1. N3 Ti1 W1 Zr1 (#174): GGA-PBEsol formation energy per atom -1.27 eV/atom
2. Sb2 Se2 Te1 (#160), -1% uniaxial deformation along [0001]: rVV10 energy relative to the unstrained structure 0.336 meV per atom, uniaxial stress σ (positive in tension) -0.348 GPa
3. hcp gold (#194), hexagonal close-packed starting structure: AM05 D(E) averaged from about 0.2 eV below to about 0.2 eV above E_F 0.296 states/eV per atom, mean magnitude of the group velocity on the Fermi surface 12.96 10⁵ m/s
4. LaCuO3 (R-3c), -1.5% biaxial strain in the (10-10) plane: SCAN D(E) averaged from about 0.2 eV below to about 0.2 eV above E_F 0.252 states/eV per atom
5. B2PN (P-4m2): AM05 hole eff. mass (directional harmonic avg.) 0.265 mₑ
6. As1 Sb5 Sr2 (#8): r²SCAN highest Γ-point phonon frequency of the simulation cell 202.3 cm⁻¹, excess enthalpy over a mechanical mixture of C2/m SrSb3 and C2/m SrAs3 12.99 meV per atom
7. Ag2 Ba1 S4 Sn1 (#23), -1.2% uniaxial deformation along [010]: MACE-MPA-0 (machine-learned potential) (remark: without LO-TO splitting) top zone-centre optical mode 323 cm⁻¹
8. Lu1 N2 V1 (#194): r²SCAN formation energy per atom -1.51 eV/atom
9. Hf2SiGeO8 (C222): GGA-PBEsol mean atomic volume 11.8 Å³ per atom
10. C2 Ge3 Sn1 (#156): DFT-LDA D(E) averaged from about 0.2 eV below to about 0.2 eV above E_F 0.151 states/eV per atom
11. Fe2 P1 Si1 Y1 (#107): r2SCAN+rVV10 mean atomic volume 14.0 Å³ per atom
12. N2 Ti3 Zn2 Zr1 (#6): AM05 (remark: doubtful: it includes the strain energy of another functional's geometry) excess enthalpy over a mechanical mixture of R-3m Ti2ZnN and R-3m Zr2ZnN 18.35 meV per atom
13. Bi2 Mn2 Sr1 (#164), lattice fixed to that of CaMn2Bi2: r²SCAN D(E) averaged from about 0.2 eV below to about 0.2 eV above E_F 0.306 states/eV per atom, spin polarisation in the vicinity of the Fermi level -63.39 %, maximum atom-resolved spin moment 4.593 μB
14. Pb3 S4 Sn1 (#12): PET-OMat-S (machine-learned potential) formation energy per atom -0.52 eV/atom
15. Co1 Ir3 Sb4 Te4 (#146), +2.4% biaxial strain in (0001), no Poisson relaxation: GGA-PBEsol energy relative to the unstrained structure 21.88 meV per atom, ⟨σ_∥⟩ (tension positive) 6.430 GPa
16. C3 Si1 Ti1 W1 (#156): RPA@PBEsol (remark: doubtful: it includes the strain energy of another functional's geometry) formation energy per atom 0.16 eV/atom
17. Ga1 Ni1 Y1 (#194): HSE formation energy per atom -0.63 eV/atom
18. V3PtN (Pmmm): GGA-PBEsol D(E) averaged from about 0.2 eV below to about 0.2 eV above E_F 0.824 states/eV per atom, Hill shear modulus 124.5 GPa, E_VRH 321.2 GPa, Poisson's ratio (Hill) 0.290, longitudinal acoustic velocity (polycrystalline average) 6.405 km s⁻¹, polycrystalline transverse sound velocity 3.483 km s⁻¹
19. ScZrNi2 (P4/mmm), on the lattice of ScZrRu2: HSE calculated band gap 0.00 eV
20. Ga3PAs2 (P3m1): GAM formation energy per atom -0.31 eV/atom
21. Cu4 Pd1 Yb1 (#216): GGA-PBEsol minimum optical phonon frequency ω_min at the Γ point (imaginary modes negative) 100.6 cm⁻¹
22. CaScTaCu2 (I-4m2): r²SCAN D_calc 6.479 g/cm³
23. F3 K3 O3 W1 (#146): GGA-PBEsol B_0 35 GPa
24. Mg2SiTe4 (I-42m): GGA-PBEsol effective mass of electrons 0.63 mₑ
25. 3R-LaCuO2, (0001) plane strained biaxially by +1.2%: GGA-PBEsol mean atomic volume 17.9 Å³ per atom; vs lab value: unstrained LaCuO2 (R-3m): volume = 18.10 Å³/atom (diffraction)
26. Au1 Ca2 (#139): SevenNet-0 (machine-learned potential) elastic stiffness constant C44 9.59 GPa, Poisson's ratio (Hill) 0.324, longitudinal acoustic velocity (polycrystalline average) 2.905 km s⁻¹, polycrystalline transverse sound velocity 1.481 km s⁻¹, Debye temperature Θ_D from the average sound velocity 159.3 K
27. Sn3GeS2Se6 (P3m1): DFT-LDA calculated band gap 0.00 eV
28. C4 Si1 Ti2 V1 (#156), lattice fixed to that of TaTi2SiC4: HSE (remark: without LO-TO splitting) top zone-centre optical mode 737 cm⁻¹
29. Cd2 Sn1 Te6 Zn3 (#156): GGA-PBEsol effective mass of electrons 0.70 mₑ
30. Li2O (Pnma), +1% uniaxial strain along [010]: r²SCAN maximum first-shell O–neighbour separation r_max 2.080 Å, strain averaged over the two transverse directions -0.127 %
31. Cd1 Sn1 Te4 Zn2 (#12), +3% biaxial strain in (010), no Poisson relaxation: r²SCAN (remark: doubtful: two programs disagree under PBEsol) energy relative to the unstrained structure 17.08 meV per atom
32. MoN (molybdenum mononitride) (#194), (10-10) plane strained biaxially by -1.2%: HSE calculated band gap 0.00 eV; vs lab value: unstrained MoN (hexagonal, ordered, P63mc): band gap = 0 eV (a metal, no gap)